DFT results

Within r2SCAN, at 300 K with vibrations, MnFeNi2B4 (space group Pmm2, No. 25) is found to have a r2SCAN volume at 300 K including vibrational effects of 8.20 Å³ per atom. YPtSbO6 (space group P312) was studied in r2SCAN, at 300 K with vibrations, where its r2SCAN volume at 300 K including vibrational effects equals 12.85 Å³ per atom. Within r2SCAN, at 300 K with vibrations, MnGeO4 (space group P2/c, No. 13) is found to have a r2SCAN volume at 300 K including vibrational effects of 9.21 Å³ per atom. Hf2B2N (space group R-3m) was studied in r2SCAN, at 300 K with vibrations, where its r2SCAN volume at 300 K including vibrational effects equals 10.72 Å³ per atom. CrNi (space group P4/mmm, No. 123) was studied in r2SCAN, at 300 K with vibrations, where its r2SCAN volume at 300 K including vibrational effects equals 11.80 Å³ per atom. Ca3(BO3)2 (space group R-3c) was studied in r2SCAN, at 300 K with vibrations, where its r2SCAN volume at 300 K including vibrational effects equals 11.72 Å³ per atom. Experimentally, it has a volume of 11.60 Å³/atom (diffraction). Within r2SCAN, at 300 K with vibrations, Ir7Al (space group Fm-3m) is found to have a r2SCAN volume at 300 K including vibrational effects of 14.21 Å³ per atom. β-Sr2SiO4 (space group P21/c, No. 14) was studied in r2SCAN, at 300 K with vibrations, where its r2SCAN volume at 300 K including vibrational effects equals 14.18 Å³ per atom. CaPd2As2 (space group I4/mmm, No. 139) was studied in r2SCAN, at 300 K with vibrations, where its r2SCAN volume at 300 K including vibrational effects equals 19.23 Å³ per atom. FeSi-type RuSi was studied in r2SCAN, at 300 K with vibrations, where its r2SCAN volume at 300 K including vibrational effects equals 13.10 Å³ per atom. Within r2SCAN, at 300 K with vibrations, LiN (space group Pnma, No. 62) is found to have a r2SCAN volume at 300 K including vibrational effects of 8.75 Å³ per atom. Within r2SCAN, at 300 K with vibrations, KNa4Ca4V4O16F (space group I-4) is found to have a r2SCAN volume at 300 K including vibrational effects of 13.80 Å³ per atom. Within r2SCAN, at 300 K with vibrations, Al2O3 (space group P-3m1, No. 164) is found to have a r2SCAN volume at 300 K including vibrational effects of 10.24 Å³ per atom. In experiments on Al2O3 (R-3c), the volume is 8.48 Å³/atom (diffraction). Within r2SCAN, at 300 K with vibrations, Os12GeSi11 (space group P3, No. 143) is found to have a r2SCAN volume at 300 K including vibrational effects of 13.64 Å³ per atom.